Computed values

Compound & Space group & Method & Remark & Formation energy from the elements [eV per atom] & measured \\
\hline
Sc4As3P & Pm-3m & DFT (LDA) & - & -1.5 & - \\
cubic ordered Rb$_{0.75}$K$_{0.25}$Cl & No. 221 & DFT (PBEsol) & - & -2.0 & - \\
hexagonal Ta$_2$TiCN$_2$ & No. 187 & WC & - & -1.0 & - \\
cubic AgCu$_2$Ge & No. 225 & PET-OMat-S (machine-learned potential) & - & 0.1 & - \\
tetragonal B$_2$AlPSb$_2$ & No. 119 & DFT (PBEsol) & - & 0.3 & - \\
tetragonal TiTaW$_2$ & No. 99 & optB88-vdW & - & 0.0 & - \\
trigonal HfSiC$_2$ & No. 156 & DFT (LDA) & - & -0.1 & - \\
TiCuAl2 & P-6m2 & PET-MAD-S 1.6 (machine-learned potential) & - & -0.2 & - \\
monoclinic zinc tungstate & - & DFT (PBEsol) & - & -2.0 & formation enthalpy -1231 kJ/mol (298 K, Kubaschewski's thermochemical tables) \\
cubic Au$_4$BiPb & No. 216 & rSCAN & doubtful: it includes the strain energy of another functional's geometry & 0.0 & - \\
tetragonal SnGe$_4$Pb & No. 119 & DFT (r2SCAN) & - & 0.1 & - \\
rhombohedral ordered Na$_{0.5}$Li$_{0.5}$NO$_3$ & No. 148 & DFT (PBEsol) & - & -1.1 & - \\